Q: What does SevenNet-l3i5 (machine-learned potential) give for delafossite CuAlO2 (R-3m)?
A: The cell volume per atom is 10 Å³ per atom.
Experimentally, CuAlO2 (R-3m) has a volume of 10.04 Å³/atom (diffraction).

Task: estimate the PET-MAD-S 1.6 (machine-learned potential) result for Al2PAs (P3m1) (+2.4% biaxial strain parallel to (0001)).
Answer: cell volume per atom 23 Å³ per atom

Q: What does DFT (LDA) give for Au (Im-3m)?
A: The cell volume per atom is 17 Å³ per atom.
In the lab, Au (Fm-3m) shows a volume of 16.96 Å³/atom (diffraction).

Task: estimate the revPBE+D3(BJ) result for wurtzite ZnS (+1% biaxial strain parallel to (0001)).
Answer: cell volume per atom 20 Å³ per atom
Experimentally, unstrained ZnS (P63mc) has a volume of 19.81 Å³/atom (diffraction).

Q: What does PET-OMat-S (machine-learned potential) give for InAlP2 (P-4m2) (+0.8% uniaxial strain along [110])?
A: The cell volume per atom is 23 Å³ per atom.

Q: What does PET-MAD-S 1.6 (machine-learned potential) give for GaBP2 (R3m) (uniaxial strain ∥ [11-20]: +1.5%)?
A: The cell volume per atom is 16 Å³ per atom.

Task: estimate the SevenNet-l3i5 (machine-learned potential) result for intermetallic MoWAl6 (P4/mmm).
Answer: cell volume per atom 15 Å³ per atom

Q: What does GFN1-xTB (tight binding) give for B3 AlP?
A: The cell volume per atom is 21 Å³ per atom.

Q: What does EAM (force field) give for D022 TaAl3 (I4/mmm) (-2.4% biaxial strain parallel to (110))?
A: The cell volume per atom is 16 Å³ per atom.
Experiment gives unstrained TaAl3 (I4/mmm) a volume of 15.75 Å³/atom (293 K, diffraction).

Q: What does DFT-r2SCAN give for Mo2CGe (P-6m2)?
A: The cell volume per atom is 13 Å³ per atom.

Q: What does r2SCAN+D3(BJ) give for rutile SnO2 (-3% biaxial strain parallel to (001))?
A: The cell volume per atom is 12 Å³ per atom.
Experiment gives unstrained SnO2 (P42/mnm) a volume of 11.92 Å³/atom (diffraction).

Q: What does revTPSS give for aluminum nitride (AlN)?
A: The cell volume per atom is 11 Å³ per atom.
When it is measured, the volume is 10.43 Å³/atom (diffraction).

Q: What does DFT-PBE give for rhombohedral GeTe?
A: The cell volume per atom is 29 Å³ per atom.
Experiment gives GeTe (Fm-3m) a volume of 27.16 Å³/atom (diffraction).

Task: estimate the MACE-MPA-0 (machine-learned potential) result for beta-SiC (uniaxial strain ∥ [110]: -0.8%).
Answer: cell volume per atom 10 Å³ per atom
Measurements on unstrained SiC (F-43m) find a volume of 10.35 Å³/atom (diffraction).

Q: What does DFT-r2SCAN give for molybdenum aluminum nitride (MoAlN2) (P3m1)?
A: The cell volume per atom is 11 Å³ per atom.

Q: What does PET-OMAD-S (machine-learned potential) give for rock-salt LiBr (at 5 GPa)?
A: The cell volume per atom is 17 Å³ per atom.
As measured, LiBr (Fm-3m) at ambient pressure has a volume of 20.81 Å³/atom (diffraction).